Computed values

## cubic ZrRuFeSn (#216), using the ZrRuFeGe cell parameters
optPBE-vdW results
magnetic moment: 0.00 μ_B/atom

## tetragonal Ba3Ni2O6 (#139), ε_biax = -0.8% in the (100) plane
DFT-r2SCAN results
magnetic moment: 0.18 μ_B/atom

## tetragonal CoPt2Pd2 (#139), P = 15 GPa
DFT-r2SCAN results
magnetic moment: 0.73 μ_B/atom

## orthorhombic MnFePtCo (#44), [100] axis strained by -3.6%, remaining dimensions unchanged
DFT-PBEsol results
magnetic moment: 0.00 μ_B/atom

## tetragonal ScMn3Au12 (#123)
rMS-RPBEl results
remark: not the ground state
magnetic moment: 0.86 μ_B/atom

## tetragonal TiTaO4 (#119)
DFT-r2SCAN results
magnetic moment: 0.14 μ_B/atom

## monoclinic Cr2Pd3Pt5 (#6), ferromagnetic (001) sheets with alternating magnetization
AM05 results
magnetic moment: 0.01 μ_B/atom

## trigonal Ba2CoZnO2S2 (#156), ε_biax = +1.2% in the (0001) plane
DFT-HSE06 results
magnetic moment: 0.38 μ_B/atom

## monoclinic Fe4ZnGa (#12), up-up-down magnetic order
LDA (VWN) results
magnetic moment: 0.52 μ_B/atom

## YMn2Co2 (I4/mmm)
DFT-r2SCAN results
remark: not the ground state
magnetic moment: 1.23 μ_B/atom

## Sc2FeRuCo4C2 (I4/mmm)
DFT-r2SCAN results
magnetic moment: 0.41 μ_B/atom

## hexagonal MnWN2 (#194)
DFT-HSE06 results
magnetic moment: 1.25 μ_B/atom

## tetragonal Cr2NiIr5 (#139)
DFT-PBEsol results
magnetic moment: 0.29 μ_B/atom

## tetragonal FeIr2Zn (#123), ε_biax = +2% in the (001) plane
TPSS results
magnetic moment: 0.00 μ_B/atom

## tetragonal MnRh5Cu2 (#139), ε_biax = +1.6% in the (100) plane
DFT-r2SCAN results
magnetic moment: 0.33 μ_B/atom

## tetragonal Co2Ni3 (#139)
MN15-L results
magnetic moment: 1.21 μ_B/atom

## tetragonal Fe7Pt3PdNi3 (#99)
PBEsol+SOC results
magnetic moment: 1.60 μ_B/atom

## Fe6BSi2 (P-62m)
HSEsol results
magnetic moment: 1.59 μ_B/atom

## isoferroplatinum (FePt3)
PBEsol+SOC results
remark: not the ground state
magnetic moment: 1.05 μ_B/atom
experiment: FePt3 (disordered fcc, Fm-3m): saturation moment per atom = 1 μB (disordered by cold working, low temperature)

## cubic VMnFeGa (#216), [111] axis strained uniaxially by +2.4%
DFT-PBEsol results
magnetic moment: 0.23 μ_B/atom
experiment: unstrained VMnFeGa (alloy, disordered L2_1-type Heusler, Fe/Mn mixed 50:50, Fm-3m): saturation moment per atom = 0.23 μB (5 K, isothermal magnetization)

## tetragonal SrCuMnGe2 (#119)
vdW-DF results
magnetic moment: 0.68 μ_B/atom

## tetragonal Co3Mo2Al (#123), using the Ti3Mo2Al cell parameters
DFT (LDA) results
magnetic moment: 0.74 μ_B/atom

## tetragonal Co2AlSn (#123), P4/mmm ordering, 67% unlike pairs
SCAN+rVV10 results
magnetic moment: 0.36 μ_B/atom

## rhombohedral CoPtCu5 (#160), ε_biax = +2.4% in the (0001) plane
DFT-PBEsol results
magnetic moment: 0.22 μ_B/atom